La3Fe5TiO14 [P321, no. 150]
functional: PBE+U
total magnetic moment per atom: 0.22 μB/atom

stishovite (silica) [P42/mnm, no. 136], shear strain of +4.5% between the [001] and [110] directions
functional: HSE06@PBE
calculated Eg (direct): 7.687 eV
observed: unstrained SiO2 (P42/mnm): optical gap 8.75 eV (single crystal, 290 K, optical absorption threshold)

ordered Ba0.5Ca0.5HfO3 [Fm-3m, no. 225]
functional: SevenNet-0 (machine-learned potential)
lowest zone-center optical phonon frequency (negative if imaginary): -163.4 1/cm

YLuGaN3 [P3m1, no. 156]
functional: LDA
D_calc: 8.728 g/cc
average nearest-neighbor distance ⟨dNN⟩: 2.258 Å
a: 3.268 Å
unit cell dimension c: 7.725 Å
average distance from the Lu site to its 6 nearest neighbors: 2.303 Å

β-tin silicon [I41/amd, no. 141], +1.2% axial strain in the [110] direction
functional: PET-OMAD-S (machine-learned potential)
strain energy Es: 1.005 meV atom⁻¹
uniaxial tensile stress (negative in compression): 1.811 GPa

PtSSe, 2D form, in-plane εxx = εyy = +4.8%
functional: CHGNet 0.3.0 (machine-learned potential)
strain energy Es: 23.33 meV atom⁻¹
average in-plane stress (tensile positive): 2.172 N/m

Cs2LiSbI6 [Fm-3m, no. 225]
functional: r2SCAN
V/N: 43.3 Å^3/atom

ordered In0.5Ga0.5P0.5Sb0.5 [P3m1, no. 156], (0001) biaxial strain, ε = +1%
functional: r2SCAN+D3(BJ)
V/N: 27.2 Å^3/atom

VSnPtSe6 [P3m1, no. 156]
functional: LDA
remark: doubtful: it includes the strain energy of another functional's geometry
ΔHf: -0.40 eV atom⁻¹

SrPbRu2O6 [P4/mmm, no. 123]
functional: PBE
calculated band gap Eg: 0.00 eV

ordered Hf0.25Zr0.25Ti0.5O2 [C222, no. 21], +1% axial strain in the [010] direction
functional: PBEsol
maximum first-shell bond length around oxygen: 2.170 Å
⟨ε⊥⟩: -0.311 %

niobium oxytrichloride [P42/mnm, no. 136], (001) biaxial strain, ε = -2.4%
functional: PBE0
calculated band gap Eg: 4.34 eV

Sn4Ge7Si [P3m1, no. 156], shear strain of +0.75% between the [0001] and [11-20] directions
functional: PET-OMAD-S (machine-learned potential)
strain energy Es: 0.112 meV atom⁻¹
shear component of the stress tensor: 0.179 GPa

Ba2Ru2N3F3 [Fmm2, no. 42], -1.6% axial strain in the [100] direction
functional: PBE
maximum first-shell bond length around ruthenium: 1.865 Å
⟨ε⊥⟩: 0.701 %

Zr3Si3N8 [R3, no. 146]
functional: r2SCAN
electron effective mass m*: 0.99 m0

TaV4N5 [R-3m, no. 166], under 8 GPa pressure
functional: LDA
calculated band gap Eg: 0.00 eV

KLiNb2O6 [R3m], R3m order with 70% unlike pairs
functional: WC
calculated band gap Eg: 1.01 eV

ordered Sr0.875Ca0.125ZrO3 [Pm-3m, no. 221], lattice fixed to that of Sr7CaTi8O24
functional: PBE
average nearest-neighbor distance ⟨dNN⟩: 2.128 Å
average distance from the Zr site to its 6 nearest neighbors: 1.967 Å

SnHfO4 [P-421m], -3% uniaxial strain along [110]
functional: r2SCAN
V/N: 12.1 Å^3/atom

TaNb2N3 [Cm, no. 8], (001) biaxial strain, ε = -2.4%
functional: PBEsol
V/N: 10.3 Å^3/atom

ordered In0.6Ga0.4P0.6As0.4 [Imm2, no. 44], (010) biaxial strain, ε = +1.5%
functional: SevenNet-0 (machine-learned potential)
strain energy Es: 3.509 meV atom⁻¹
⟨σ∥⟩ (tension positive): 1.477 GPa

Si7C [P3m1, no. 156], uniaxially strained by +1.6% along [11-20], zero transverse strain
functional: PBE
total DOS at the Fermi energy: 0.080 states/eV per atom
strain energy Es: 2.243 meV atom⁻¹
uniaxial tensile stress (negative in compression): 2.530 GPa

PbSnO2 [P4/nmm, no. 129]
functional: LDA
electron effective mass m*: 0.31 m0

WSnSe4 [P-6m2, no. 187], (0001) biaxial strain, ε = -2.4%
functional: rev-vdW-DF2
a: 3.424 Å
unit cell dimension c: 13.49 Å
D_calc: 7.501 g/cc
average nearest-neighbor distance ⟨dNN⟩: 2.668 Å
min. Se–1NN distance: 2.570 Å
maximum first-shell bond length around selenium: 2.766 Å

zinc-blende indium antimonide [F-43m, no. 216], +1.6% axial strain in the [111] direction
functional: RPBE
strain energy Es: 1.661 meV atom⁻¹
uniaxial tensile stress (negative in compression): 0.915 GPa

stannite Cu2HgSiTe4 [I-42m, no. 121]
functional: r2SCAN+D3(BJ)
remark: doubtful: it includes the strain energy of another functional's geometry
ΔHf: -0.14 eV atom⁻¹

BiSb3Se2Te4 [R3m, no. 160]
functional: PET-OMat-S+D3(BJ) (machine-learned potential)
remark: without LO-TO splitting
highest-frequency Γ mode without LO–TO splitting: 182 1/cm

K2AgGaH6 [Fm-3m]
functional: MACE-MPA-0 (machine-learned potential)
V/N: 12.4 Å^3/atom

Y3AlN4 [R-3m, no. 166]
functional: PBEsol
V/N: 12.8 Å^3/atom

PbSnSeTe [R3m, no. 160], under 2 GPa pressure
functional: PBEsol
a: 4.327 Å
unit cell dimension c: 21.17 Å
D_calc: 7.727 g/cc
average nearest-neighbor distance ⟨dNN⟩: 3.008 Å
min. Pb–1NN distance: 3.036 Å
maximum first-shell bond length around lead: 3.157 Å

3C-SiC [F-43m], +1% uniaxial strain along [110]
functional: GFN1-xTB (tight binding)
reciprocal of the direction-averaged inverse hole effective mass: 0.724 m0
strain energy Es: 1.217 meV atom⁻¹
uniaxial tensile stress (negative in compression): 3.464 GPa
observed: unstrained SiC (3C, F-43m): hole mass 0.45 m_e

half-Heusler titanium cobalt antimonide, under 2 GPa pressure
functional: r2SCAN
V/N: 16.5 Å^3/atom